Calculated properties

[r2SCAN+U] Mg₃NiO₄ (P4/mmm, no. 123): largest local moment = 1.66 μB, μ_0M = 0.00 T, E(lowest non-FM order) − E(FM) = -84 meV per magnetic atom
[r2SCAN] ZrNb₃O₆ (11-23) surface (P6₃22, no. 182): specific surface energy = 1.57 J m⁻²
[r2SCAN] LaP (P63/mmc): V/N = 28.4 Å^3/atom; vs observed: LaP (Fm-3m): volume 27.34 Å³/atom (diffraction)
[r2SCAN] ScTaO₄ (I4₁/a, no. 88): ε_s = 45.8
[r2SCAN+rVV10] NaPbSnSbO6 (R3): volumetric mass density = 7.53 g cm⁻³, formation energy with respect to competing phases = 76 meV per atom, cohesive energy per atom = 4.47 eV atom⁻¹
[r2SCAN] Ag₂AuSn₅P₆ (Cm, no. 8): formation energy = -0.04 eV atom⁻¹
[r2SCAN] MgHfTeO₆ (P312, no. 149), temperature: 300: c-axis lattice thermal conductivity at room temperature from the Boltzmann transport equation with r2SCAN = 19.34 W/mK
[r2SCAN] LiTi₈C₇O₂ (0001) surface (P-3m1, no. 164): specific surface energy = 0.95 J m⁻²
[HSE06] NHF₆ (R3m, no. 160): computed E_g^dir = 5.21 eV
[r2SCAN] Mg13GeO12 (R-3m): minimum plasma frequency over polarization directions = 0.00 eV, second-highest principal plasma energy divided by the highest = 1, integrated solar absorptance A_sol of an optically flat surface = 63 %, luminous transmittance in daylight (200 nm film) = 4 %, Q_LSP (−ε′/ε″) at 555 nm = 0.00, reflectance R at λ = 555 nm = 25 %
[the Boltzmann equation for a metal (r2SCAN, scaled by Ziman's formula, with PBEsol's spin-orbit correction)] Ta3Al2C (P4132): resistivity due to phonon scattering at 77 K, calculated with Ziman's formula = 13.78 micro-ohm cm
[r2SCAN] BaMgCdBiSb (11-1) surface (P2/m, no. 10): specific surface energy = 0.34 J m⁻²
[r2SCAN+rVV10] Ba4HfAs4 (P-43n): modulus of elasticity in shear = 18 GPa, E = 48 GPa
[HSE06] DyTiNbO6 (P21/c) (remark: 4f levels left out): computed E_gap = 4.97 eV
[r2SCAN] Pr₂₃Ru₇Tl₄ (P6₃mc, no. 186): volumetric mass density = 7.95 g cm⁻³, formation energy with respect to competing phases = 13 meV per atom, DOS at E_F = 0.91 per eV per atom
[r2SCAN+U, with PBEsol+U's ε∞] CuFe2InSe4 (I-42m): highest Γ-point phonon frequency including LO–TO splitting = 241 1/cm, refractive index for light polarised along the slowest principal axis = 3.15